Compound  Space group  System  Method  Volume [Å³ per atom]  expt.
tetragonal ordered Ti0.2Zr0.8  I4/m, no. 87  -  GGA-PBEsol  21.1  -
trigonal NiAuBi2  P-3m1, no. 164  -  r²SCAN+rVV10  22.1  -
orthorhombic PbO  Imm2, no. 44  +0.8% biaxial strain parallel to (001)  GGA-PBEsol  19.2  unstrained PbO (P4/nmm): volume = 19.67 Å³/atom (182 K, diffraction)
tetragonal Hf2Ge  I4/mcm, no. 140  ε_[110] = -1%, uniaxial  OFR2  18.7  -
trigonal CaCu2Se2  P-3m1, no. 164  -  HSEsol  19.2  -
monoclinic ordered Hg0.5Cd0.5Te  Cm, no. 8  -  PET-OMat-S+D3(BJ) (machine-learned potential)  35.0  -
Pt2Pd2Zn  Immm  -  r²SCAN+D3(BJ)  14.5  -
orthorhombic ordered MoSn1.5Ge0.5  Fmm2, no. 42  -  BEEF-vdW  20.3  -
rhombohedral YMg2SbO6  R3, no. 146  -  r²SCAN  11.7  -
Al8P5Sb3  Pm  +0.75% biaxial strain in the (010) plane  MACE-MPA-0+D3(BJ) (machine-learned potential)  23.2  -
orthorhombic CaAlSi  Imma, no. 74  -  HSE  19.4  -
rhombohedral PrYO2  R-3m, no. 166  -  MACE-MPA-0 (machine-learned potential)  20.8  -
orthorhombic CaNiIn2  Cmcm, no. 63  -  HSE  21.4  -
tetragonal TiAgZnIn  P4mm, no. 99  -  optB86b-vdW  17.3  -
tetragonal BaCaAsF  P4/nmm, no. 129  -  GGA-PBEsol  25.8  -
tetragonal Co2RuAl3  P4/mmm, no. 123  -  r²SCAN  12.0  -